First-principles data

Calculations on BeCsP in P4/nmm with PBEsol yield a cell volume per atom of 24.0 Å³/atom. With PBEsol, we obtain for AuCaGe in P-6m2 a lowest zone-center optical phonon frequency (negative if imaginary) of 97.13 1/cm. With AM05, we obtain for GaBAs2 in P-4m2 (at 12 GPa) a cell volume per atom of 16.1 Å³/atom. With HSE06, we obtain for AlCdSiN$_{3}$ in P2$_{1}$ ((100) biaxial strain, ε = +3%) a unit cell dimension a of 5.527 angstrom, a b lattice parameter of 5.201 angstrom, a c lattice constant of 5.526 angstrom, a ρ$_{calc}$ of 4.934 g/cm³, an average nearest-neighbour interatomic distance of 1.861 angstrom and a shortest Al–neighbor distance in the first coordination shell of 1.885 angstrom. With HSE06, we obtain for MnLaSi in P4/nmm (remark: doubtful) a formation enthalpy of -0.57 eV per atom. With BEEF-vdW, we obtain for TaFeCoSi in F-43m a formation enthalpy of -0.40 eV per atom. Calculations on Ge2Sn in I-4m2 with LDA yield a cell volume per atom of 26.4 Å³/atom. With PBEsol, we obtain for ordered W$_{0.5}$Mo$_{0.5}$O$_{3}$ in R3m (pressurized to 8 GPa) a lowest zone-center optical phonon frequency (negative if imaginary) of -112.3 1/cm. With WC, we obtain for ZrMgNa$_{2}$S$_{4}$ in P2/m a theoretical E$_{g}$ (direct) of 1.040 eV. With PET-MAD-S 1.6 (machine-learned potential), we obtain for Al4P3Sb in R3m (+2.4% uniaxial strain along [0001]) a strain-induced change in total energy of 4.970 meV atom⁻¹ and a tension-positive uniaxial stress of 3.011 GPa. Calculations on Cs3RbAu2As2 in Pm with PBEsol yield a lowest zone-center optical phonon frequency (negative if imaginary) of 34.02 1/cm. Calculations on PbGeP$_{2}$ in I-42d with HISS yield a theoretical E$_{g}$ (direct) of 0.595 eV. With r2SCAN, we obtain for Rh$_{5}$Nb in Cmmm (+2.4% biaxial strain parallel to (001), zero out-of-plane strain) a theoretical E$_{gap}$ of 0.00 eV. With DD-r²SCANH, we obtain for beta-InSe (under uniaxial strain of +2% in the [1-100] direction, other dimensions fixed) a theoretical E$_{gap}$ of 1.46 eV. In experiments on InSe (P63/mmc), the band gap is 1.34 eV (as the energy of the lowest free exciton, at 17 K, by optical absorption, on a single crystal). Calculations on Ga$_{2}$Mg$_{3}$O$_{6}$ in R3m with PBEsol yield a static dielectric constant ε$_{0}$ of 11.5. With PBEsol, we obtain for A15 Nb$_{3}$Sb (pressurized to 8 GPa) a theoretical E$_{gap}$ of 0.00 eV. In the lab, Nb3Sb (Pm-3n) at ambient pressure shows a band gap of 0 eV (a metal, no gap).